Calculated properties

Within HISS, the (010) surface of lithium niobium oxide Li$_3$NbO$_4$ (Pmn2$_1$) (11.2 Å thick) is found to have a calculated minimum vertical band gap of 7.373 eV.

Within HSE03, the (100) surface of calcium tin telluride CaSn$_2$Te$_3$ (Immm) (11.2 Å thick) is found to have a calculated minimum vertical band gap of 0.553 eV.

The (100) surface of rubidium nickel antimonide Rb$_2$NiSb$_2$ (Cmcm) (7.3 Å thick) was studied in HISS+SOC, where its calculated minimum vertical band gap equals 1.800 eV.

Within HSE12s, the (100) surface of potassium lithium chromium oxide KLiCrO$_4$ (I$\bar{4}$) (8.3 Å thick) is found to have a calculated minimum vertical band gap of 4.642 eV.

A nanosheet of Ta$_2$W$_3$S$_8$Se$_2$ (Cm) (layer count 1) was studied in HSE06+D3(BJ), where its calculated minimum vertical band gap equals 0.676 eV.

Ca$_2$NH (Fd$\bar{3}$m) was studied in r2SCAN+D3(BJ), where its calculated minimum vertical band gap equals 1.969 eV.

Within HSE12s, the (11-20) surface of Mg2Cd3S4Se (R3m) (4.1 Å film) is found to have a calculated minimum vertical band gap of 3.297 eV.

Within HISS+SOC, the (100) surface of LiCdPSe4 (I-4) (9.3 Å film) is found to have a calculated minimum vertical band gap of 3.404 eV.

Within hybrid DFT (HSE06), a (11$\bar{2}$0)-oriented film of potassium iridium sulfide KIrS$_2$ (~11 Å thick, indexed on the ordered crystal's axes, outermost K replaced by Rb) is found to have a calculated minimum vertical band gap of 1.385 eV.

Within HISS+SOC, the (110) surface of ZrAuGa (F-43m) (4.4 Å film) is found to have a calculated minimum vertical band gap of 0.298 eV.

A nanosheet of AlAsSiS (P3m1) (2-layer-thick film) was studied in HSEsol, where its calculated minimum vertical band gap equals 2.440 eV and its hole effective mass (harmonic mean over directions) equals 0.178 m_0.

Within hybrid DFT (HSE06), the MgIn$_2$Po$_4$ (101) surface (I$\bar{4}$2m) (11.4 Å thick) is found to have a calculated minimum vertical band gap of 1.180 eV.

Within r2SCAN+D3(BJ), a sheet of GaCl (C2/m) (3 layers) is found to have a calculated minimum vertical band gap of 0.952 eV.

Within DFT (LDA), the PbCd$_2$SeTe$_2$ (010) surface (Cm) (11.3 Å thick) is found to have a calculated minimum vertical band gap of 1.338 eV.

Within HISS+SOC, the (101) surface of beryllium copper iodide BeCu$_2$I$_4$ (I$\bar{4}$2m) (15.8 Å thick) is found to have a calculated minimum vertical band gap of 4.145 eV.

the GaAl$_3$BAs$_5$ (11$\bar{2}$0) surface (R3m) (7.8 Å thick) was studied in DFT-PBEsol, where its calculated minimum vertical band gap equals 1.020 eV.

The (100) surface of KHg2AlS4 (I222) (12.8 Å film) was studied in hybrid DFT (HSE06), where its calculated minimum vertical band gap equals 3.161 eV.

The (11-20) surface of BaSrPt (P3m1) (4.4 Å film) was studied in HSE03 (remark: doubtful: the gap is so narrow that the bands may be crossed or inverted), where its calculated minimum vertical band gap equals 0.279 eV.

Experiment gives MgZn2O3 (alloy, P63mc) a band gap of 3.99 eV (film, optical transmission). The (010) surface of magnesium zinc oxide MgZn$_2$O$_3$ (Pmn2$_1$) (9.6 Å thick) was studied in hybrid DFT (HSE06), where its calculated minimum vertical band gap equals 3.044 eV.

CsRbTlBi intermetallic (Imm2) was studied in HISS, where its calculated minimum vertical band gap equals 0.904 eV.

The (10-10) surface of 2H-CuAlO2 (P63/mmc) (4.9 Å film) was studied in r2SCAN+D3(BJ), where its calculated minimum vertical band gap equals 2.715 eV.

Within hybrid DFT (HSE06), MgZn$_5$Se$_4$Te$_2$ (P31m) is found to have a calculated minimum vertical band gap of 2.233 eV.

Measurements on ZnTa2O6 (Pbcn) find a band gap of 4.36 eV. Within hybrid DFT (HSE06), the zinc tantalum oxide ZnTa$_2$O$_6$ (P4$_2$/mnm) is found to have a calculated minimum vertical band gap of 4.434 eV.

Within DFT (LDA), the Mg$_2$Zn$_2$Se$_3$Te (010) surface (Cm) (6.3 Å thick) is found to have a calculated minimum vertical band gap of 2.095 eV.